Computed values

[PET-OMAD-S (machine-learned potential)] Sr4Ca4Mg3Ag [P1], under 1 GPa (remark: doubtful: the cells may differ in a second way, such as a distortion that only some of them made, so their differences needn't come from the stated change): cell volume per atom = 34.7 Å³/atom
[MS1] thortveitite (Sc2Si2O7): cell volume per atom = 11.7 Å³/atom; vs experiment: volume = 11.47 Å³/atom (diffraction)
[r2SCAN] TiMo5 [Cmmm]: cell volume per atom = 15.6 Å³/atom
[PBEsol] GdPdSn [P-62m]: cell volume per atom = 21.5 Å³/atom; vs experiment: GdPdSn (Pnma): volume = 22.08 Å³/atom (diffraction)
[rVV10] VWS4 [C2/m]: cell volume per atom = 18.0 Å³/atom
[r2SCAN+D3(BJ)] C18H10S4 [P-1]: cell volume per atom = 12.0 Å³/atom
[CHGNet 0.3.0 (machine-learned potential)] N-Nb2O5, +1% isotropic strain within the (001) plane: cell volume per atom = 15.0 Å³/atom; vs experiment: unstrained Nb2O5 (C2/c): volume = 11.91 Å³/atom (diffraction)
[PBEsol] CaRhAs [P4_2/mmc]: cell volume per atom = 24.0 Å³/atom
[r2SCAN] Mo3Ru2Ni [P-6m2]: cell volume per atom = 14.1 Å³/atom
[HSE06] Li2SrGeS3Se [Cm]: cell volume per atom = 21.8 Å³/atom
[r2SCAN] NiGe [P2_13], uniaxial strain ε = +2% along [111]: cell volume per atom = 12.8 Å³/atom; vs experiment: unstrained NiGe (Pnma): volume = 13.40 Å³/atom (diffraction)
[HSEsol] Sc5Ag4Li [P4/mmm]: cell volume per atom = 19.7 Å³/atom
[r2SCAN] AgTlTe2 [I-42d]: cell volume per atom = 35.2 Å³/atom; vs experiment: AgTlTe2 (I-4m2): volume = 29.23 Å³/atom (diffraction)
[HSE06] LaGaO3 [Pm-3m]: cell volume per atom = 11.6 Å³/atom; vs experiment: LaGaO3 (Pnma): volume = 11.74 Å³/atom (diffraction)
[r2SCAN+rVV10] VMo2TaSe8 [P3m1]: cell volume per atom = 21.2 Å³/atom
[rVV10] Zr2TiS2Se4 [P3m1], +2% biaxial strain in the (0001) plane: cell volume per atom = 24.6 Å³/atom
[r2SCAN] Cs2CrBr6 [Fm-3m]: cell volume per atom = 34.3 Å³/atom
[r2SCAN] Ag6Si2O7 [P2/c], +1.5% uniaxial strain along [010]: cell volume per atom = 13.5 Å³/atom; vs experiment: unstrained Ag6Si2O7 (P2/c): volume = 13.57 Å³/atom (diffraction)
[optB88-vdW] InPd6Te [P4/mmm], uniaxial strain ε = +2% along [110]: cell volume per atom = 17.2 Å³/atom
[rVV10] C6H10O3 [P3_2], under 4 GPa: cell volume per atom = 7.1 Å³/atom; vs experiment: C6H10O3 (P32) at ambient pressure: volume = 8.81 Å³/atom (180 K, diffraction)
[r2SCAN+rVV10] YPt3Ge [P4mm]: cell volume per atom = 18.5 Å³/atom
[PBEsol] Ti2Fe2Ir2SnAl [P-4m2]: cell volume per atom = 13.8 Å³/atom
[SG4] PdPt2Sb2 [R-3m], uniaxial strain ε = -2% along [11-20]: cell volume per atom = 19.3 Å³/atom
[revTPSS] moncheite (PtTe2), -1% isotropic strain within the (0001) plane: cell volume per atom = 24.6 Å³/atom; vs experiment: unstrained PtTe2 (P-3m1): volume = 24.43 Å³/atom (diffraction)